DFT results

According to r²SCAN, orthorhombic Ce₂Nd₂O₇ [#63] has a G-modulus of 62 GPa and a Young's modulus of 164 GPa. Measurements on Ce2Nd2O7 (C-type rare earth structure, Ia-3) find a Young's modulus of 126 GPa (ceramic, 94.6% dense pellet, likely corrected to full density, sound velocity).
At the r2SCAN+rVV10 level, monoclinic Rb₂Zr₃Te₆ [#12] shows a G-modulus of 17 GPa and a Young's modulus of 44 GPa.
At the r²SCAN level, tetragonal Sr₃CdO [#123] shows a G-modulus of 22 GPa and a Young's modulus of 55 GPa.
According to r²SCAN, Sr3Au8Sn3 [Pnnm] has a G-modulus of 23 GPa and a Young's modulus of 62 GPa.
According to r²SCAN, monoclinic Ba₆Au₃Sb [#11] has a G-modulus of 10 GPa and a Young's modulus of 25 GPa.
At the r²SCAN level, tetragonal Rb₃Ta(O₂)₄ [#121] shows a G-modulus of 16 GPa and a Young's modulus of 41 GPa.
At the r²SCAN level, monoclinic CaPt₅Si₁₂ [#12] shows a G-modulus of 64 GPa and a Young's modulus of 168 GPa.
At the r²SCAN level, tetragonal ScZr₃CON₂ [#123] shows a G-modulus of 163 GPa and a Young's modulus of 397 GPa.
At the r²SCAN level, hexagonal HfNi₆Si₄ [#187] shows a G-modulus of 84 GPa and a Young's modulus of 222 GPa.
At the r²SCAN level, tetragonal K₃Mg₂F₇ [#139] shows a G-modulus of 34 GPa and a Young's modulus of 86 GPa.
At the r²SCAN level, BaAuGa [P213] shows a G-modulus of 17 GPa and a Young's modulus of 47 GPa.
At the r²SCAN level, rhombohedral Ti₅CN₄ [#166] shows a G-modulus of 205 GPa and a Young's modulus of 497 GPa. Experiment gives Ti5CN4 (alloy, Fm-3m) a Young's modulus of 451 GPa (298 K, sound velocity).
According to r²SCAN, cubic WGe [#198] has a G-modulus of 124 GPa and a Young's modulus of 315 GPa.
At the r²SCAN level, tetragonal Th₃Ge₂ [#127] shows a G-modulus of 47 GPa and a Young's modulus of 120 GPa.
According to r²SCAN, V8Cr [I4/mmm] has a G-modulus of 41 GPa and a Young's modulus of 112 GPa.
At the r2SCAN+rVV10 level, tetragonal ThGeTe [#139] shows a G-modulus of 48 GPa and a Young's modulus of 121 GPa.
According to r²SCAN, rhombohedral Sc₂MnNi₃ [#166] has a G-modulus of 66 GPa and a Young's modulus of 169 GPa.
According to r²SCAN, C15b MgCu₄Sn has a G-modulus of 64 GPa and a Young's modulus of 162 GPa.
At the r2SCAN+rVV10 level, monoclinic CuSbTe [#12] shows a G-modulus of 13 GPa and a Young's modulus of 33 GPa.
According to r2SCAN+rVV10, Cs2BH4 [P21/m] has a G-modulus of 2 GPa and a Young's modulus of 4 GPa.
According to r2SCAN+rVV10, Cd2Zn2TeSe3 [C2] has a G-modulus of 20 GPa and a Young's modulus of 54 GPa.
According to r²SCAN, Bi3MnNb12O36 [P1] has a G-modulus of 64 GPa and a Young's modulus of 153 GPa.
According to r²SCAN, ScHf3N [Pmn21] has a G-modulus of 68 GPa and a Young's modulus of 173 GPa.
At the r²SCAN level, orthorhombic CsBaAsS₄ [#62] shows a G-modulus of 9 GPa and a Young's modulus of 22 GPa.
At the r²SCAN level, monoclinic Fe₅Ni₆Si [#12] shows a G-modulus of 82 GPa and a Young's modulus of 215 GPa.
According to r²SCAN, monoclinic Ca₄PdCu₃ [#6] has a G-modulus of 22 GPa and a Young's modulus of 55 GPa.
According to r²SCAN, tetragonal Mg₂HgZn₂Se₅ [#119] has a G-modulus of 20 GPa and a Young's modulus of 54 GPa.
According to r2SCAN+D4, HoB [Cmcm] has a G-modulus of 54 GPa and a Young's modulus of 130 GPa.
At the r²SCAN level, MgZn3Te4 [I-42m] shows a G-modulus of 21 GPa and a Young's modulus of 55 GPa.
According to r²SCAN, corundum-type Mg₄Nb₂O₉ has a G-modulus of 80 GPa and a Young's modulus of 206 GPa.
According to r2SCAN+rVV10, monoclinic CuGa₃(NO₂)₄(NO₃)₁₆ [#5] has a G-modulus of 9 GPa and a Young's modulus of 23 GPa.
At the r²SCAN level, cubic ScIr₂Al [#225] shows a G-modulus of 121 GPa and a Young's modulus of 305 GPa.